* TaSbO4 (space group Pbcn): G₀W₀@r²SCAN one-shot GW band gap 3.95 eV; vs observed: TaSbO4 (Pna21): band gap 3.7 eV (powder, diffuse reflectance)
* BiWSbO6 (space group C2): G₀W₀@r²SCAN one-shot GW band gap 2.89 eV